Simulation summary

r2SCAN+rVV10 predicts that C₁₅H₁₈N₂O₄S (space group P-1, #2) has a cell volume per atom of 9 Å^3/atom.

r2SCAN+U gives ZnFeGe₂O₆ (space group P2₁/c, #14) a cell volume per atom of 12 Å^3/atom.

DFT (r2SCAN) predicts that Sc₂Mg₃Al₃ (space group P-6m2, #187) has a cell volume per atom of 19 Å^3/atom.

DFT (r2SCAN) gives La₂Ni₄PdGe₃ (space group P-4m2, #115) a cell volume per atom of 17 Å^3/atom.

r2SCAN+rVV10 gives PbInBr₂F (space group Pmmn, #59) a cell volume per atom of 29 Å^3/atom.

DFT (r2SCAN) predicts that La₂Cu₃Si₃ (space group Amm2, #38) has a cell volume per atom of 19 Å^3/atom.

DFT (r2SCAN) predicts that CuZrNS (space group R-3m, #166) has a cell volume per atom of 14 Å^3/atom.

DFT (r2SCAN) gives Hf₃Zr₃ZnBi₂ (space group P-62m, #189) a cell volume per atom of 22 Å^3/atom.

DFT (r2SCAN) gives zinc oxide (ZnO) (space group Pm-3n, #223) a cell volume per atom of 14 Å^3/atom. When ZnO (P63mc) is measured, the volume is 11.80 Å³/atom (diffraction).

r2SCAN+rVV10 predicts that Sn3As2S6 (space group P-3) has a cell volume per atom of 25 Å^3/atom.

DFT (r2SCAN) predicts that CaMgSc₄O₈ (space group R3m, #160) has a cell volume per atom of 13 Å^3/atom.

DFT (r2SCAN) gives SrSnN (space group P4/nmm, #129) a cell volume per atom of 21 Å^3/atom.

DFT (r2SCAN) gives VRuGa (space group I4mm, #107) a cell volume per atom of 14 Å^3/atom.

DFT (r2SCAN) predicts that Ba₃LaTa₃O₁₂ (space group R3m, #160) has a cell volume per atom of 14 Å^3/atom.

DFT (r2SCAN) predicts that La₂Pd₄InSi₃ (space group P-4m2, #115) has a cell volume per atom of 19 Å^3/atom.

r2SCAN+U predicts that MnP2O7 (space group P21/c) has a cell volume per atom of 12 Å^3/atom.

DFT (r2SCAN) predicts that Ni₂Pd₃Au (space group P4/mmm, #123) has a cell volume per atom of 14 Å^3/atom.

r2SCAN+rVV10 predicts that BaAl₂(CO₃)₂(OH)₄·3H₂O (space group P-1, #2) has a cell volume per atom of 9 Å^3/atom.

DFT (r2SCAN) predicts that Hf₄Sb₃ (space group I-43d, #220) has a cell volume per atom of 22 Å^3/atom.

r2SCAN+rVV10 gives La2YIn3Te6 (space group C2/m) a cell volume per atom of 35 Å^3/atom.

r2SCAN+rVV10 predicts that Na2CrTi2Te6 (space group P-1) has a cell volume per atom of 28 Å^3/atom.

DFT (r2SCAN) predicts that YScAg₄ (space group P4/mmm, #123) has a cell volume per atom of 20 Å^3/atom.

DFT (r2SCAN) predicts that RhPd₂Cu (space group R3m, #160) has a cell volume per atom of 14 Å^3/atom.

DFT (r2SCAN) gives CaAu₆Al (space group P4/mmm, #123) a cell volume per atom of 20 Å^3/atom.